First-principles data

## CSn3 (space group Pm)
GGA-PBEsol results
E_form: 0.52 eV per atom

## potassium lutetium sulfide (space group R-3m), under 2 GPa
HSE06@PBE results
computed band gap: 3.32 eV
lab value: KLuS2 (R-3m): optical gap = 4.03 eV (at room temperature, by photoluminescence excitation, on Eu-doped single-crystalline platelets)